First-principles data

When ZnCd3Se4 (Cm, monoclinic) (-2% biaxial strain parallel to (010)) is calculated with DFT-PBEsol, the hole mass (harmonic mean over directions) is 0.195 m_e, the energy relative to the unstrained cell is 5.363 meV/atom and the mean in-plane stress, positive in tension is -1.454 GPa.

We ran DFT (LDA) on NiLaSi (I41md, tetragonal) (-2% biaxial strain parallel to (001)) and found that its lattice constant a is 4.031 Å, its lattice constant c is 13.91 Å, its density is 6.631 g/cm³, its mean distance to the nearest neighbour is 2.559 Å, its shortest distance from Ni to its first shell of neighbours is 2.317 Å and its longest distance from Ni to its first shell of neighbours is 2.335 Å. As measured, unstrained NiLaSi (I41md) has a = 4.18, c = 14.078 Å (powder XRD).

We ran DFT-PBEsol on Mo4SSe5Te2 (P3m1, trigonal) (ordering with P3m1 symmetry, 12% of pairs unlike) (remark: doubtful: the gap is so narrow that the bands may be inverted) and found that its hole mass (harmonic mean over directions) is 0.988 m_e.

We ran MACE-MPA-0 (machine-learned potential) on Ni2Co3Fe5 (Cmmm, orthorhombic) (remark: doubtful: it relaxed to a cell whose proportions differ from the given one's by over 8%) and found that its volume is 12 Å³/atom.

When SnGeO2 (Cmc21, orthorhombic) is calculated with DFT-PBE, the hole mass (harmonic mean over directions) is 0.993 m_e.

We ran GLLB-SC on GaLiO2 (Pna21, orthorhombic) and found that its mean electron mass is 0.46 m_e.

When In2Ga2P3As (R3m) is calculated with WC (remark: doubtful: it includes the strain energy of another functional's geometry), the energy of formation is -0.2 eV/atom.

We ran DFT-r2SCAN on PbSnSSe (R3m, rhombohedral) and found that its energy of formation is -0.5 eV/atom.

When Li4AsH (I41/a, tetragonal) (-1.5% [001] uniaxial strain) is calculated with DFT-PBEsol, the lattice constant a is 5.359 Å, the lattice constant c is 12.30 Å, the density is 1.950 g/cm³, the mean distance to the nearest neighbour is 1.975 Å, the shortest distance from H to its first shell of neighbours is 1.866 Å and the longest distance from H to its first shell of neighbours is 1.866 Å.

We ran PBEsol+U on goethite (HFeO2) (+3% (010) biaxial strain, out-of-plane dimension fixed) and found that its hole mass (harmonic mean over directions) is 1.422 m_e and its largest spin moment on one atom is 4.173 μB. Measurements on unstrained HFeO2 (goethite, Pnma) find an ordered moment of 3.8 μB (for Fe).

When TaNbC (R3m, rhombohedral) is calculated with MS2, the density of states within about 0.2 eV of the Fermi level is 0.639 states/eV per atom and the mean Fermi velocity is 3.754 10⁵ m/s.

We ran PET-OMat-S (machine-learned potential) on Ti3ZrSi4 (Pm, monoclinic) (+1.5% biaxial strain parallel to (001)) and found that its volume is 16 Å³/atom.

We ran DFT-PBE on Zn6MgO7 (Cm, monoclinic) and found that its volume is 12 Å³/atom.

We ran PET-OMat-S (machine-learned potential) on Sb (Pm-3m, cubic) and found that its volume is 30 Å³/atom. Experimentally, it has a volume of 31.55 Å³/atom (diffraction).

When a freestanding sheet of AuF2 is calculated with DFT (LDA), the density of states within about 0.4 eV of the Fermi level is 0.497 states/eV per atom.

When Mn4Cr11Ge5 (R-3m, rhombohedral) is calculated with DFT-PBE, the volume is 12 Å³/atom.